Simulation summary

MgZnO2 (R-3m)
functional: PBE+D3
me*: 0.26 m₀

orthorhombic Mg5ZnO6 (Cmmm, No. 65), at 7.5 GPa
functional: HSE06@PBE
theoretical lowest direct bandgap: 6.029 eV

orthorhombic TaNbAsP (Pmm2, No. 25), +1.6% uniaxial strain along [010]
functional: PBEsol
theoretical band gap: 0.00 eV

cubic Rb2VNbO6 (Fm-3m, No. 225), on the lattice of Rb2TaNbO6
functional: PBEsol
theoretical lowest direct bandgap: 0.491 eV

orthorhombic NaBCl4 (Cmcm, No. 63)
functional: PET-MAD-S 1.6 (machine-learned potential)
bulk elastic modulus: 12 GPa

cubic calcium titanate (Pm-3m, No. 221), at 4 GPa
functional: PBEsol
cell volume per atom: 11.1 A^3/atom
measured: CaTiO3 (Pnma) at ambient pressure: volume 11.18 Å³/atom (298 K, diffraction)

wurtzite AlAs (P63mc), +1.5% uniaxial strain along [1-100]
functional: r2SCAN+rVV10
lowest optical phonon frequency at Γ (imaginary shown as negative): 75.75 1/cm

hexagonal LaFe3Sn2 (P6/mmm, No. 191), +1.6% biaxial strain in the (0001) plane, other dimensions held
functional: MACE-MPA-0 (machine-learned potential)
E(ε) − E(0): 6.612 meV atom⁻¹
average in-plane normal stress (+ tensile, − compressive): 3.275 GPa

Ti2NbTaSi4 (Pmmm), +0.8% biaxial strain in the (010) plane
functional: PET-OMAD-S (machine-learned potential)
E(ε) − E(0): 1.955 meV atom⁻¹
average in-plane normal stress (+ tensile, − compressive): 2.574 GPa

rhombohedral CdZnSn2O6 (R3, No. 146), -2.25% biaxial strain in the (10-10) plane, other dimensions held
functional: PBEsol
remark: doubtful
hole effective mass (harmonic mean over directions): 2.253 m₀
E(ε) − E(0): 14.01 meV atom⁻¹

tetragonal Mn5CdSe (P4/mmm, No. 123)
functional: PBEsol
formation energy per atom: 0.28 eV per atom

TaN (P63/mmc)
functional: PET-MAD-S 1.6 (machine-learned potential)
elastic stiffness c44: 192.1 GPa

rhombohedral BiGaO3 (R3c, No. 161), -1.5% biaxial strain in the (0001) plane
functional: PET-OMAD-S (machine-learned potential)
E(ε) − E(0): 5.947 meV atom⁻¹
average in-plane normal stress (+ tensile, − compressive): -5.359 GPa

trigonal CdZnTe2 (P3m1, No. 156)
functional: HSE06@PBE
theoretical band gap: 1.58 eV

cubic strontium disilicide (P4132, No. 213), -1.5% biaxial strain in the (111) plane
functional: r2SCAN
lowest optical phonon frequency at Γ (imaginary shown as negative): 68.43 1/cm

InGaO3 (Cm), +1.5% uniaxial strain along [010]
functional: PBE0@PBE
theoretical lowest direct bandgap: 3.792 eV
measured: unstrained InGaO3 (β-Ga2O3 type, C2/m): band gap 3.3 eV (approximate)

monoclinic Ti2IrPtSi4 (Pm, No. 6)
functional: vdW-DF-C09
electronic DOS in a window of about ±0.2 eV centered on the Fermi energy: 0.443 states/eV per atom

MoSeS (C2/m), +2% biaxial strain in the (100) plane
functional: SevenNet-0+D3(BJ) (machine-learned potential)
cell volume per atom: 19.3 A^3/atom

monoclinic Ti2NiAl5 (P2, No. 3)
functional: EAM (force field)
cell volume per atom: 16.3 A^3/atom

Pb2TiSnO6 (Pmm2), -1.5% biaxial strain in the (001) plane
functional: HSE06
theoretical band gap: 3.37 eV

monoclinic HfZrV2S8 (P2/m, No. 10), spins ferromagnetic
functional: LDA (VWN)
electronic DOS in a window of about ±0.4 eV centered on the Fermi energy: 0.555 states/eV per atom
near-EF spin polarization: 40.30 %
highest spin magnetic moment among all atomic sites: 0.769 μ_B

V2CuAl (P3m1)
functional: PBE
density ρ: 5.856 g/cm3
average distance from each atom to its closest neighbor: 2.638 Å
a: 2.671 Å
length of lattice vector c: 8.831 Å
average V-site bond length (12 nearest neighbors): 2.703 Å

tetragonal Hf3SnO8 (P-4m2, No. 115), at 2 GPa
functional: PBEsol
remark: doubtful
hole effective mass (harmonic mean over directions): 1.589 m₀

monoclinic GaAlN2 (Cm, No. 8)
functional: PBEsol
formation energy per atom: -1.07 eV per atom